NaAlS2 in R-3m by r²SCAN+rVV10 => formation energy -1.41 eV per atom
chlorine nitrate (NO3Cl) in P2_1/m by r²SCAN+D4 => formation energy -0.10 eV per atom
CsAgBi2O4 in C2/m by DFT-r2SCAN => formation energy -1.13 eV per atom
Mg2WTe2Cl4 in R3m by DFT-r2SCAN => electronic permittivity by r2SCAN 6.68
K2TcF6 in P-3m1 by r²SCAN+rVV10 => volume 14.3 Å³ per atom; vs experiment: volume 14.91 Å³/atom (213 K, diffraction)
barium copper sulfur fluoride (BaCuSF) in P4/nmm by DFT-HSE06 => formation energy -2.24 eV per atom
NiFe2S4 in Imma by DFT-r2SCAN => magnetic moment 0.26 μB per atom
BaCu2Si2 in I4/mmm by DFT-r2SCAN => formation energy -0.26 eV per atom
G-phase Mg6Ni16Ge7 by DFT-r2SCAN => density 7.08 g/cm³, energy above competing phases -36 meV/atom, cohesive energy 4.21 eV/atom, states at Fermi level 0.65 per eV per atom
Cs2SCl6 in Fm-3m, treated as non-magnetic by DFT-r2SCAN => formation energy -1.23 eV per atom
SrCrTeO6 in P-421m by r²SCAN+U+rVV10 => density 4.60 g/cm³, energy above competing phases 205 meV/atom
HfBe2 in I4_1/amd by DFT-r2SCAN => formation energy -0.14 eV per atom